With HSE06 hybrid DFT, we obtain for Ta2WCN2 in Pm a theoretical energy gap of 0.00 eV.
Calculations on W2Al2S5O3 in P1 with r2SCAN meta-GGA yield a theoretical energy gap of 0.00 eV.
Calculations on TeSbI in P3m1 with DD-RSH-CAM yield a theoretical energy gap of 1.23 eV. In the lab, TeSbI (phase not stated) shows an optical gap of 1.28 eV (in the basal plane, light polarised E perpendicular to c).
Calculations on LuZrTi2P2 in I4mm (under biaxial strain of -1.5% in the (001) plane) with r2SCAN+D3(BJ) yield a theoretical energy gap of 0.00 eV.
With DD-r2SCANH, we obtain for rubidium hexafluorohafnate(IV) (Rb2HfF6) in P-3m1 a theoretical energy gap of 13.11 eV.
Calculations on NiAs-type IrSn (under biaxial strain of +1% in the (11-20) plane) with HSE06 hybrid DFT yield a theoretical energy gap of 0.00 eV.
Calculations on Sr2AsBr in C2/m with DD-RSH-CAM+SOC yield a theoretical energy gap of 2.48 eV.
With DFT-LDA, we obtain for Sn2Se2S in Pm a theoretical energy gap of 0.00 eV.
With HSE06 hybrid DFT, we obtain for ZrMoN in P4/nmm (8 GPa) a theoretical energy gap of 0.00 eV.
With DFT-LDA, we obtain for h-magnesium monoxide (under biaxial strain of +1.5% in the (11-20) plane) a theoretical energy gap of 3.30 eV. Experimentally, unstrained MgO (Fm-3m) has a band gap of 7.8 eV.
With HSE06 hybrid DFT, we obtain for Nb5Mn in P4/mmm a theoretical energy gap of 0.00 eV.
Calculations on Fr2AgAuS2 in C2/m with r2SCAN+D3(BJ) yield a theoretical energy gap of 2.10 eV.